[BLYP] spinel MnFe2O4 (Fd-3m): lattice constant a = 8.533 Å [experiment: a = 8.499 Å (jacobsite, spinel, 298 K, X-ray diffraction)]
[optB86b-vdW] KB6 (Pm-3m): volume = 10.7 Å³/atom
[HSEsol] NaCrSi2O6 (C2/c): magnetic moment = 0.30 μB/atom
[DFT-LDA] Li2ZrF6 (P-31m): volume = 10.3 Å³/atom [experiment: volume = 11.12 Å³/atom (diffraction)]
[revPBE] α′-V2NaO5: electronic permittivity = 6.36 [experiment: electronic permittivity = 3.9 (single crystal, along c, 300 K, oscillator fit to infrared reflectivity)]
[PBE0] uranium trialuminide (Pm-3m): spin moment of U = 2.42 μB
[HSEsol] VPbO3Cl (Pnma): formation energy = -1.97 eV/atom
[AM05] face-centered cubic palladium: longitudinal speed of sound = 4.75 km/s, transverse speed of sound = 2.09 km/s, Debye temperature = 286 K [experiment: longitudinal speed of sound = 4540 m/s (fcc, 293 K), transverse speed of sound = 1900 m/s (fcc), Debye temperature = 274 K (compiled low-temperature limit)]
[DFT-LDA] L12 ScAl3 (Pm-3m): bulk modulus = 97 GPa [experiment: bulk modulus = 99 GPa (L1_2, 298 K)]
[r2SCAN meta-GGA] hcp Mg (P63/mmc): isotropic shear modulus = 22.6 GPa, isotropic Young's modulus = 57.2 GPa, isotropic Poisson's ratio = 0.265, elastic constant C11 = 72.3 GPa, elastic constant C12 = 31.0 GPa, elastic constant C13 = 21.2 GPa [experiment: shear modulus = 17 GPa (hcp), Young's modulus = 43.6 GPa, Poisson's ratio = 0.291, C11 = 59.43 GPa (single crystal, 298 K, adiabatic, ultrasonic pulse), C12 = 25.7 GPa (hexagonal, single crystal, 298 K), C13 = 21.8 GPa (hexagonal, single crystal, 298 K)]
[DFT (PBE)] HgIn2Te4 (I-42m): electronic permittivity = 11.6 [experiment: electronic permittivity = 8.53 (defect stannite, single crystal, along c, 300 K, infrared reflectivity)]
[vdW-DF-cx] zirconium dodecaboride (Fm-3m): formation energy = -0.24 eV/atom
[SCAN] CsMnBr3 (P63/mmc): volume = 32.6 Å³/atom [experiment: volume = 32.76 Å³/atom (diffraction)]
[vdW-DF-cx] cesium metavanadate (Pbcm): lattice constant a = 5.402 Å, lattice constant b = 12.147 Å, lattice constant c = 5.792 Å [experiment: a = 5.393, b = 12.249, c = 5.786 Å (diffraction, on the paper's own axes)]
[vdW-DF2] silver orthoperiodate (R-3c): volume = 15.4 Å³/atom [experiment: volume = 13.63 Å³/atom (diffraction)]
[r2SCAN+D3] niobium pentaiodide (P-1): calculated least direct gap = 1.02 eV
[r2SCAN meta-GGA] D023 zirconium trialuminide: cohesive energy = 4.65 eV per atom
[r2SCAN meta-GGA] foordite (tin niobate): volume = 13.0 Å³/atom [experiment: volume = 12.87 Å³/atom (diffraction)]
[DFT-LDA] spinel silver tungstate: formation energy = -1.37 eV/atom [experiment: Ag2WO4 (phase not stated): formation enthalpy = -221.2 kcal/mol (298 K)]
[DD-RSH-CAM with spin-orbit coupling] BaPdI4O12 (P1), r²SCAN-relaxed geometry: calculated least direct gap = 5.78 eV [experiment: band gap = 1.97 eV (UV-vis diffuse reflectance)]
[SCAN] molybdenum borocarbide (Cmcm): elastic constant C33 = 599 GPa, elastic constant C44 = 172 GPa, elastic constant C66 = 182 GPa
[r2SCANh] Sc5Pb3 (P63/mcm): volume = 24.1 Å³/atom [experiment: volume = 23.90 Å³/atom (diffraction)]
[r2SCAN, at 300 K with vibrations] γ-copper(I) bromide (F-43m): volume = 22.9 Å³/atom [experiment: volume = 23.03 Å³/atom (diffraction)]
[DFT (PBE)] cubic zirconia (Fm-3m): highest phonon at Γ with LO-TO splitting = 633 cm⁻¹, LO phonon at Γ = 633 cm⁻¹ [experiment: zone-centre LO phonon = 680 cm⁻¹ (fluorite)]
[HSE06 hybrid DFT] MgAl2O4 spinel (Fd-3m): electronic permittivity = 2.87 [experiment: electronic permittivity = 2.95 (square of refractive index, labelled sodium D line)]
[BLYP] selenium dioxide (P42/mbc): volume = 18.4 Å³/atom [experiment: volume = 14.58 Å³/atom (139 K, diffraction)]
[HISS] Sn2ZnK2Se6 (P4/ncc), using the r2SCAN-rVV10 relaxed structure: calculated band gap = 2.84 eV [experiment: Sn2ZnK2Se6 (tetragonal): band gap = 1.71 eV]
[MS2] scheelite-type zirconium germanate: bulk modulus = 228 GPa [experiment: bulk modulus = 238 GPa (high-pressure angle-dispersive powder X-ray diffraction)]
[r2SCAN+D4] AlTi2C MAX phase (P63/mmc): lattice constant a = 3.048 Å, lattice constant c = 13.680 Å [experiment: a = 3.04, c = 13.6 Å (MAX phase)]
[r2SCAN+rVV10, Reuss's bound, as under hydrostatic pressure] calcite (calcium carbonate): bulk modulus = 82 GPa [experiment: bulk modulus = 74.8 GPa (calcite, isotropic polycrystalline average)]
[BLYP] La2O2(SO4) (C2/c): formation energy = -2.73 eV/atom
[DFT (PBEsol)] NiAs-type PbPt: formation energy = -0.21 eV/atom [experiment: formation enthalpy = -69 kJ/mol (give or take 0.034, by direct synthesis calorimetry)]